Benchmark for C15 TaV2 (Fd-3m)

### Superconducting temperature
| source | value | notes |
|---|---|---|
| r2SCAN, by Allen and Dynes formula | 15 K | calculated |
| r2SCAN, by McMillan's formula | 14 K | calculated |
| PBEsol+SOC, by McMillan's formula | 5.6 K | calculated |
| PBEsol+SOC | 5.1 K | calculated |
| DFT-r2SCAN | 14 K | calculated |
| PBEsol+SOC, by Allen and Dynes formula | 5.8 K | calculated |
| expt. | 3.6 K | C-15 |

### Volume
| source | value | notes |
|---|---|---|
| DFT (LDA) | 14.24 Å³/atom | calculated |
| SCAN+rVV10 | 14.69 Å³/atom | calculated |
| DFT-PBE | 15.12 Å³/atom | calculated |
| vdW-DF-cx | 14.64 Å³/atom | calculated |
| r2SCAN+D3(BJ)+SOC | 14.64 Å³/atom | calculated |
| MS-B86bl | 14.91 Å³/atom | calculated |
| r2SCAN+D3 | 14.66 Å³/atom | calculated |
| DFT-HSE06 | 14.75 Å³/atom | calculated |
| DFT-PBEsol | 14.61 Å³/atom | calculated |
| revPBE | 15.33 Å³/atom | calculated |
| PBE0 | 14.76 Å³/atom | calculated |
| r2SCAN+rVV10 | 14.8 Å³/atom | calculated |
| r2SCANh | 14.82 Å³/atom | calculated |
| r2SCAN, at 300 K with vibrations | 15.02 Å³/atom | calculated |
| expt. | 15.29 Å³/atom | diffraction |

### Lattice constant a
| source | value | notes |
|---|---|---|
| SCAN | 7.064 Å | calculated |
| HSEsol | 7.022 Å | calculated |
| r2SCAN+D3 | 7.06 Å | calculated |
| PBE0 | 7.076 Å | calculated |
| r2SCAN0 | 7.166 Å | calculated |
| DFT-r2SCAN | 7.101 Å | calculated |
| DFT (LDA) | 6.986 Å | calculated |
| DFT-PBE | 7.132 Å | calculated |
| optB88-vdW | 7.107 Å | calculated |
| vdW-DF-cx | 7.056 Å | calculated |
| B3LYP | 7.131 Å | calculated |
| r2SCAN+D4 | 7.088 Å | calculated |
| PBE+D3 | 7.045 Å | calculated |
| DFT-HSE06 | 7.075 Å | calculated |
| expt. | 7.16 Å | MgCu2 type, neutron diffraction |

### Poisson's ratio
| source | value | notes |
|---|---|---|
| r2SCAN+D3 | 0.424 | calculated |
| vdW-DF2 | 0.391 | calculated |
| revTPSS | 0.413 | calculated |
| vdW-DF-cx | 0.418 | calculated |
| optB88-vdW | 0.424 | calculated |
| vdW-DF3-opt2 | 0.42 | calculated |
| DFT-HSE06 | 0.476 | calculated |
| DFT-r2SCAN | 0.423 | calculated |
| revPBE+D3 | 0.405 | calculated |
| BLYP | 0.431 | calculated |
| DFT-PBE | 0.409 | calculated |
| DFT (LDA) | 0.415 | calculated |
| rVV10 | 0.412 | calculated |
| DFT-PBEsol | 0.411 | calculated |
| expt. | 0.375 | 300 K, resonant ultrasound spectroscopy |

### Debye temperature
| source | value | notes |
|---|---|---|
| PET-OMAD-S (machine-learned potential) | 292.4 K | calculated |
| DFT (LDA) | 266.8 K | calculated |
| PET-MAD-S 1.6 (machine-learned potential) | 369.7 K | calculated |
| DFT-PBEsol | 267.7 K | calculated |
| vdW-DF2 | 279.4 K | calculated |
| DFT-PBE | 261.4 K | calculated |
| MACE-MPA-0 (machine-learned potential) | 414.4 K | calculated |
| DFT-HSE06 | 138.1 K | calculated |
| vdW-DF3-opt1 | 262.1 K | calculated |
| DFT-r2SCAN | 246 K | calculated |
| expt. | 295 K | polycrystal, from elastic constants, resonant ultrasound spectroscopy |

### Bulk modulus
| source | value | notes |
|---|---|---|
| DFT-HSE06 | 220 GPa | calculated |
| revTPSS | 213 GPa | calculated |
| vdW-DF3-opt2 | 206 GPa | calculated |
| SCAN | 212 GPa | calculated |
| DFT-PBEsol | 212.5 GPa | calculated |
| PET-MAD, Reuss's bound at 300 K, on a structure that the potential relaxed and DFT didn't | 169 GPa | calculated |
| DFT-r2SCAN | 208 GPa | calculated |
| DFT-PBE | 198 GPa | calculated |
| revPBE | 190 GPa | calculated |
| BLYP | 184 GPa | calculated |
| DFT (LDA) | 223 GPa | calculated |
| rev-vdW-DF2 | 203 GPa | calculated |
| r2SCAN+D4 | 211 GPa | calculated |
| OFR2 | 212 GPa | calculated |
| expt. | 200 GPa | C15, at low temperatures |
| expt. | 194 GPa | C15, 298 K |

### Shear modulus
| source | value | notes |
|---|---|---|
| MACE-MPA-0 (machine-learned potential) | 98.19 GPa | calculated |
| r2SCAN+D4 | 32.7 GPa | calculated |
| DFT-HSE06 | 10.51 GPa | calculated |
| optB86b-vdW | 35.1 GPa | calculated |
| DFT-r2SCAN | 32 GPa | calculated |
| AM05 | 38 GPa | calculated |
| PET-OMAD-S (machine-learned potential) | 48.57 GPa | calculated |
| DFT-PBEsol | 40.29 GPa | calculated |
| rVV10 | 37.2 GPa | calculated |
| PBE+D3 | 40.2 GPa | calculated |
| DFT (LDA) | 37 GPa | calculated |
| vdW-DF3-opt1 | 38.55 GPa | calculated |
| MS2 | 35.1 GPa | calculated |
| DFT-PBE | 34.3 GPa | calculated |
| expt. | 47.8 GPa | 10 K, resonant ultrasound spectroscopy |

### Band gap
| source | value | notes |
|---|---|---|
| revTPSS | 0.00 eV | calculated |
| SCAN | 0.00 eV | calculated |
| DFT-PBE | 0.00 eV | calculated |
| r2SCAN+D3(BJ)-ATM | 0.00 eV | calculated |
| DFT-r2SCAN | 0.00 eV | calculated |
| DFT-HSE06 | 0.00 eV | calculated |
| BLYP | 0.00 eV | calculated |
| optB88-vdW | 0.00 eV | calculated |
| TPSS | 0.00 eV | calculated |
| PW91 | 0.00 eV | calculated |
| r2SCAN+SOC | 0.00 eV | calculated |
| DFT (LDA) | 0.00 eV | calculated |
| SOGGA | 0.00 eV | calculated |
| DFT-PBEsol | 0.00 eV | calculated |
| expt. | 0 eV | C-15, a metal, no gap |